Q: What does GGA-PBE give for KCrI4 (space group R-3)?
A: The V/N is 39.8 Å3/atom.

Q: What does HSE give for barium sulfate (BaSO4) (space group No. 74)?
A: The V/N is 15.9 Å3/atom.
Experimentally, BaSO4 (Pnma) has a volume of 14.45 Å³/atom (diffraction).